Calculated properties

Calculations on MoWC (I-4m2) with DFT-r2SCAN yield a mean atomic volume of 12.3 Å^3/atom.
Calculations on GaBPSb (P3m1) with PET-OMAD-S (machine-learned potential) yield a frequency of the lowest Γ-point optical mode (negative values denote imaginary frequencies) of 75.79 1/cm.
With DFT-PBE, we obtain for antifluorite K2S a calculated minimum direct band gap of 2.715 eV.
Experimentally, Sc (P63/mmc) has a resistivity of 61 μΩ cm (295 K). With DFT-PBEsol, we obtain for hcp Sc (P63/mmc) a room-temperature resistivity of 41.5 μΩ cm.
With DFT-r2SCAN, we obtain for PtCuIrRu (P4mm) a formation energy per atom of -0.04 eV per atom.
With PW91, we obtain for CdMg2 (Fm-3m) a DOS within ~0.2 eV of EF of 0.490 states/eV per atom and a Fermi-surface average of vF of 9.387 10⁵ m/s.
With DFT-r2SCAN, we obtain for L12 Rh3Hf a DOS within ~0.2 eV of EF of 0.790 states/eV per atom, a Fermi-surface average of vF of 4.702 10⁵ m/s, a polarization-averaged intraband plasma energy of 6.125 eV and a ρ0λ averaged over transport directions of 7.522 10⁻¹⁶ Ω m².
Calculations on AlCu2Ru (P-3m1) with DFT-PBEsol yield an elastic tensor component C33 of 336.1 GPa, an elastic tensor component C44 of 68.86 GPa, a polarization-averaged intraband plasma energy of 5.729 eV, an intraband plasma frequency ωp (E ∥ ab) of 6.144 eV, a bare c-axis plasma frequency ωp,c of 4.793 eV and a ρ0λ averaged over transport directions of 7.698 10⁻¹⁶ Ω m².
As measured, SrCl2 (Fm-3m) at ambient pressure has a C12 of 17.3 GPa (195 K, ultrasonic pulse echo) and a C44 of 9.72 GPa (195 K, ultrasonic pulse echo). As measured, SrCl2 (fluorite, Fm-3m) at ambient pressure has a shear modulus of 16.1 GPa and a C11 of 68 GPa (single crystal, 300 K, ultrasonic). With DFT-PBEsol, we obtain for fluorite-type SrCl2 (Fm-3m) (at a pressure of 1.5 GPa) a G_VRH of 16.05 GPa, an isotropic Young's modulus in the Voigt–Reuss–Hill (VRH) scheme of 43.04 GPa, an elastic tensor component C11 of 81.79 GPa, an elastic tensor component C12 of 26.71 GPa and an elastic tensor component C44 of 11.01 GPa.
With DFT (LDA), we obtain for TaMoN2 (Pmm2) a DOS within ~0.2 eV of EF of 0.385 states/eV per atom and a Fermi-surface average of vF of 4.419 10⁵ m/s.
Calculations on Be2BaN2 (I4/mcm) with HSE06@PBE yield a calculated VBM–CBM gap of 2.46 eV.
Calculations on MgGeN2 (R3m) (-0.75% biaxial strain in the (0001) plane) with DFT-PBEsol (remark: doubtful) yield a distance from germanium to the closest atom in its first coordination shell of 1.757 Å and a distance from Ge to its farthest first-shell neighbor of 1.757 Å.
Experiment gives unstrained CaMgC2O6 (R-3) a volume of 10.71 Å³/atom (diffraction). With PET-OMat-S (machine-learned potential), we obtain for dolomite CaMgC2O6 (R-3) (-3% biaxial strain in the (0001) plane) a mean atomic volume of 10.7 Å^3/atom.
Calculations on Al3Pt2 (P-3m1) (under biaxial strain of -1.5% in the (0001) plane) with MACE-MPA-0 (machine-learned potential) yield an E_strain of 5.682 meV/atom and an avg. in-plane stress (+ = tension) of -3.800 GPa.
With DFT-PBE, we obtain for Au3Cu (Pm-3m) (remark: doubtful) a DOS within ~0.2 eV of EF of 0.267 states/eV per atom.
Calculations on B4AsN3 (P-43m) with PET-MAD-S 1.6 (machine-learned potential) yield a mixing energy relative to BN and BAs in the F-43m structure of 718.6 meV/atom.
Calculations on YScN2 (P-4m2) with DFT-PBEsol yield a conduction-band effective mass of 0.74 m₀.
Calculations on wurtzite AlN (uniaxial [11-20] strain of +2%) with DFT-PBEsol yield a harmonic mean of the directional hole effective masses of 0.645 m₀, an E_strain of 3.932 meV/atom and a uniaxial stress (tension positive) of 6.004 GPa.
With BLYP, we obtain for ZnPt (P-6m2) (on the lattice of LiPt) a DOS within ~0.2 eV of EF of 0.520 states/eV per atom, a Fermi-surface average of vF of 6.867 10⁵ m/s, a polarization-averaged intraband plasma energy of 7.612 eV, an intraband plasma frequency ωp (E ∥ ab) of 6.971 eV, a bare c-axis plasma frequency ωp,c of 8.756 eV and a ρ0λ averaged over transport directions of 7.583 10⁻¹⁶ Ω m².
Measurements on Ca (Fm-3m) find a resistivity of 3.43 μΩ cm (fcc). With DFT-PBEsol, we obtain for alpha-Ca a room-temperature resistivity of 9.7 μΩ cm.
As measured, unstrained AlAs (F-43m) has an electron mass of 0.71 m_e (density-of-states, X minimum). Calculations on zinc-blende AlAs (F-43m) (+1% uniaxial strain along [001]) with DFT-PBEsol yield a conduction-band effective mass of 0.31 m₀.
Measurements on TaP (I41md) find a resistivity of 77.98 μΩ cm (single crystal, in the basal plane, 300 K, dc transport in a PPMS). Calculations on TaP (P-6m2) with DFT-PBEsol (remark: doubtful) yield a phonon contribution to the basal-plane electrical resistivity at 300 K of 24.93 μΩ cm, a phonon resistivity ρph parallel to c at T = 300 K of 11.37 μΩ cm, a total EPC strength λ of 0.072 and an electron mean free path at 300 K of 29.41 nm.
Calculations on VTaN (P4/nmm) with DFT-PBE yield a mean atomic volume of 11.7 Å^3/atom.
Measurements on SiC (phase not stated) find a shear modulus of 169 GPa (296 K, listed among synthetic fibers) and a Young's modulus of 400 GPa (whisker). Measurements on SiC (α, P63mc) find a Vickers hardness of 2500 kgf/mm², or 24.52 GPa (pressureless-sintered dense commercial ceramic). Measurements on SiC (α, wurtzite, P63mc) find a Poisson's ratio of 0.16. With DFT-PBEsol, we obtain for SiC (P3m1) a G_VRH of 186.1 GPa, an isotropic Young's modulus in the Voigt–Reuss–Hill (VRH) scheme of 436.1 GPa, a total energy per atom referenced to the zinc-blende (B3) structure of -0.17 meV/atom, a polycrystalline Poisson's ratio ν (Hill average) of 0.172 and an empirical Vickers hardness estimate of 28.10 GPa.